DFT results

- HfSi5N8 in I-4: evGW0@r2SCAN computed VBM–CBM gap 5.03 eV
- NiCoAs in P4/nmm, tetragonal: MACE-MPA-0 (machine-learned potential) lowest optical-branch frequency at the BZ center (negative for an imaginary mode) 63.37 1/cm
- Sn2Pb7Si in Cm, at 2 GPa: LDA atomic volume 34.7 Å³/atom
- CdMgTe₂ in P4̄m2, tetragonal: HSE06 computed VBM–CBM gap 2.30 eV
- Zn₆CuIr in Pmm2, orthorhombic: GGA-PBEsol compression modulus 137 GPa
- Pd2Pt3Ni2 in I4mm: HSE06 average DOS within approximately ±0.2 eV of the Fermi level 0.575 states/eV per atom, near-EF spin polarization -55.20 %, maximum local spin moment 1.028 Bohr magnetons
- Pt4Te in P-421c: r²SCAN atomic volume 17.4 Å³/atom
- molybdenum(VI) oxide (MoO₃) in Cmcm, orthorhombic, -2% uniaxial strain along [100]: evGW@r2SCAN computed min. direct gap 1.955 eV [experiment: MoO3 (orthorhombic alpha-MoO3, Pnma): smallest direct gap 3.2 eV (nanostructure, diffuse reflectance spectroscopy)]
- Ni₂CuAu₉ in Cmmm, orthorhombic: GGA-PBEsol compression modulus 180 GPa
- Al₅Co₂Ta in I4/mmm, tetragonal: GGA-PBEsol (remark: without LO-TO splitting) highest phonon wavenumber at q = 0 (without LO–TO splitting) 394 1/cm
- Al₃Co₃NbTa in P4mm, tetragonal: MACE-MPA-0 (machine-learned potential) compression modulus 169 GPa
- In5GaSb5As in P3m1, +0.75% biaxial strain in the (0001) plane: HSE12 computed VBM–CBM gap 0.16 eV